Computed values

Calculations on Mg5ZnO6 in C2/m (-2% biaxial strain in the (001) plane) with rigid-ion Morse (force field) yield a V/N of 9.2 A^3/atom.

With PET-MAD-S 1.6 (machine-learned potential), we obtain for hexagonal Rb6AuCuO2 in P-6m2, hexagonal (ε_biax = +3.6% in the (0001) plane) a V/N of 36.8 A^3/atom.

Calculations on corundum-type Ga2O3 with PBEsol yield a V/N of 9.7 A^3/atom. Experimentally, Ga2O3 (C2/m) has a volume of 10.44 Å³/atom (273 K, diffraction).

With PBE, we obtain for Cu12Sn2SiGe in Fmm2 (-1% biaxial strain in the (010) plane) a V/N of 13.6 A^3/atom.

With PET-OMAD-S (machine-learned potential), we obtain for trigonal GaVC2 in P3m1, trigonal a V/N of 11.9 A^3/atom.

Calculations on hexagonal NbV4C3 in P6_3/mmc, hexagonal (pressure: 5 GPa) with PET-OMat-S (machine-learned potential) yield a V/N of 10.7 A^3/atom.

Calculations on TiSiO4 in F-43m with PBEsol yield a V/N of 20.6 A^3/atom.

With PBEsol, we obtain for Be12Ta in I4/mmm (+3% biaxial strain in the (100) plane) a V/N of 9.1 A^3/atom.

Calculations on tetragonal Ca2LaGeP in P4mm, tetragonal with PBEsol yield a V/N of 31.6 A^3/atom.

Calculations on trigonal MgCd2Hg3Se6 in P3m1, trigonal ([1-100] axis strained uniaxially by +2%) with PBEsol yield a V/N of 28.4 A^3/atom.

With PBE, we obtain for rhombohedral EuZnS2 in R-3m, rhombohedral a V/N of 20.9 A^3/atom.

Calculations on rhombohedral Mg2BeZnTe4 in R3m, rhombohedral with MACE-MPA-0 (machine-learned potential) yield a V/N of 30.3 A^3/atom.

With MACE-MPA-0 (machine-learned potential), we obtain for Zr4Co7Ge6 in Im-3m (+3% uniaxial strain along [001]) a V/N of 14.8 A^3/atom.

With PBE, we obtain for orthorhombic Ge2C in Imm2, orthorhombic a V/N of 15.5 A^3/atom.

With PBEsol, we obtain for rhombohedral HfTaC2 in R-3m, rhombohedral a V/N of 11.5 A^3/atom.

With PET-MAD-S 1.6 (machine-learned potential), we obtain for SnSi5 in P21/m a V/N of 22.3 A^3/atom.

Calculations on orthorhombic ordered RbSnCl1.5I1.5 in Pmmm, orthorhombic (pressure: 1 GPa) with PBEsol yield a V/N of 38.3 A^3/atom.

With PET-OMat-S (machine-learned potential), we obtain for tetragonal LaTeCl in P4/nmm, tetragonal ([110] axis strained uniaxially by -3.6%) a V/N of 28.2 A^3/atom.

With PBEsol, we obtain for Au3CuSn4 in C2/m (+1% biaxial strain in the (001) plane) a V/N of 21.6 A^3/atom.

Calculations on Mn2CoNi in Pmmm (at 12 GPa) with PBE yield a V/N of 10.5 A^3/atom.

Calculations on Ru5Rh in P-3m1 (-2.4% biaxial strain in the (0001) plane) with r2SCAN+rVV10 yield a V/N of 13.0 A^3/atom.

With PET-OMAD-S (machine-learned potential), we obtain for tetragonal PdAgCu2 in P4/mmm, tetragonal a V/N of 13.5 A^3/atom.

With MEAM (force field), we obtain for h-TiAl2 ([001] axis strained uniaxially by +2.25%) a V/N of 16.6 A^3/atom. Experimentally, unstrained TiAl2 (Cmmm) has a volume of 16.09 Å³/atom (diffraction).

Calculations on tetragonal KLaMg2O4 in P4/mmm, tetragonal (ε_biax = -3% in the (001) plane) with PBEsol yield a V/N of 13.8 A^3/atom.